HSE06@PBE run on In4S2SeTe in Cm finished: computed band-gap energy = 1.20 eV
HSE06@PBE run on β-potassium bismuth sulfide, (11-20)-oriented surface, 10.2 Å film finished: computed band-gap energy = 1.84 eV [experiment: bulk KBiS2 (R-3m): band gap 1.55 eV (powder, diffuse reflectance)]
B3LYP run on BrCl4Cs2ITi in I4mm, (100)-oriented surface, 3.7 Å film finished: computed band-gap energy = 3.09 eV
DFT (LDA) run on CoRe3, film, in (10-10) orientation,, about 9 Å thick finished: computed band-gap energy = 0.00 eV
DFT-PBEsol run on CeRu2Si2 in I4/mmm, (100)-oriented surface, 6.2 Å film finished: computed band-gap energy = 0.00 eV [experiment: bulk CeRu2Si2 (tetragonal, I4/mmm): band gap 0 eV (a metal, no gap)]
rev-vdW-DF2 run on Al2CS in R-3m, (11-20)-oriented surface, 6.4 Å film finished: computed band-gap energy = 0.42 eV
HSE06@PBE run on CuPt-ordered GaInP2, (11-20)-oriented surface, 6.0 Å film finished: computed band-gap energy = 1.09 eV [experiment: bulk Ga0.5In0.5P (CuPt-ordered, R3m): band gap 1.85 eV (298 K, ordered alloy, smallest gap observed)]
PBE0@PBE run on SSeSn in P-3m1, freestanding sheet, 3 layers finished: computed band-gap energy = 2.22 eV [experiment: SSeSn (alloy, P-3m1): band gap 1.59 eV (nanostructure, diffuse reflectance)]
DFT-PBE run on nickel germanide (NiGe) in Pmmn, (010)-oriented surface, 10.1 Å film finished: computed band-gap energy = 0.00 eV
DFT-PBE run on ClHgS2Sb in Pnma finished: computed band-gap energy = 1.00 eV
rev-vdW-DF2 run on SnSiC2 in I-42d finished: computed band-gap energy = 1.45 eV
HSE03 run on MoSiSn in P3212, (0001)-oriented surface, 9.3 Å film finished: computed band-gap energy = 0.00 eV
DFT-HSE06 run on antimony telluride (Sb2Te3) in R-3m, freestanding sheet, 3 layers finished: computed band-gap energy = 0.44 eV [experiment: bulk Sb2Te3 (rhombohedral, R-3m): band gap 0.3 eV]
GW (G₀W₀@PBEsol) run on BaSrSnTiO6 in F-43m finished: computed band-gap energy = 4.63 eV
HSEsol run on Ga2SeTe in R3m finished: computed band-gap energy = 0.90 eV [experiment: GaTe0.5Se0.5 (alloy, monoclinic, C2/m): band gap 1.8 eV (nanostructure, photoluminescence)]
r2SCAN+rVV10 run on CdSe5Zn4 in Cm finished: computed band-gap energy = 1.37 eV [experiment: Cd0.2Zn0.8Se (alloy, zincblende, F-43m): band gap 2.37 eV (film, 300 K, spectroscopic ellipsometry)]
HSE06@PBE run on Mg2SnSiN4 in P21 finished: computed band-gap energy = 3.41 eV
DFT-r2SCAN run on AuCuSn8 in C222, (010)-oriented surface, 11.6 Å film finished: computed band-gap energy = 0.00 eV
DFT-PBE run on zinc-blende indium phosphide in F-43m, (110)-oriented surface, 12.6 Å film finished: computed band-gap energy = 1.00 eV [experiment: bulk InP (sphalerite, F-43m): band gap 1.35 eV (at Γ)]
HSE06@PBE run on In3GaO6 in R3 finished: computed band-gap energy = 2.62 eV
DFT-PBE run on zirconium monogermanide (ZrGe) in P63/mmc finished: computed band-gap energy = 0.00 eV [experiment: ZrGe (Pnma): band gap 0 eV (metallic, no gap)]
PBEsol+SOC run on Ag3Li in I4/mmm finished: computed band-gap energy = 0.00 eV
PBE0@PBE run on Nb2O5 in Pmmn finished: computed band-gap energy = 4.79 eV [experiment: Nb2O5 (orthorhombic, Pbam): band gap 3.5 eV]
r2SCAN+SOC run on Ag2BiLi4Pb in R3m, (11-20)-oriented surface, 9.4 Å film finished: computed band-gap energy = 0.00 eV